ZrGeSi (space group C2/c) | PET-OMat-S (machine-learned potential) | volume: 18 Å3/atom
H2MnFeO4 (space group Pmc21) | DFT-r2SCAN | volume: 8 Å3/atom
Lu4IrAuAg2 (space group R-3m) | revPBE | volume: 22 Å3/atom
monoclinic Lu1 Zr1 (space group Cm), -0.8% [010] uniaxial strain | PET-OMAD-S (machine-learned potential) | volume: 24 Å3/atom
cubic F2 Hg1 (space group Fm$\bar{3}$m) | DFT-r2SCAN | volume: 14 Å3/atom; vs measured: volume = 14.17 Å³/atom (diffraction)
orthorhombic Ni3 Pd3 Sn2 (space group Pmm2) | DFT-PBEsol | volume: 14 Å3/atom
rhombohedral O3 Sr1 Ti1 (space group R3m), +1.5% (11$\bar{2}$0) biaxial strain | rev-vdW-DF2 | volume: 12 Å3/atom; vs measured: unstrained O3 Sr1 Ti1 (Pm-3m): volume = 11.91 Å³/atom (diffraction)
tetragonal Ba2 O6 Sc1 Ta1 (space group P4/mmm), P4/mmm configuration, 33% heteroatomic pairs | MACE-MPA-0+D3(BJ) (machine-learned potential) | volume: 14 Å3/atom
CdI2-type CoBr$_2$, FM ordering | DFT (LDA) | volume: 21 Å3/atom
P (space group Cmce), -0.5% biaxial strain in the (010) plane | DFT (LDA) | volume: 17 Å3/atom; vs measured: unstrained P (Cmce): volume = 19.03 Å³/atom (293 K, diffraction)
monoclinic WO$_3$ (space group P2$_1$/c) | DFT-PBEsol | volume: 14 Å3/atom; vs measured: volume = 13.24 Å³/atom (diffraction)
AgBiCl4 (space group C2/m) | PET-MAD-S 1.6+D3(BJ) (machine-learned potential) | volume: 27 Å3/atom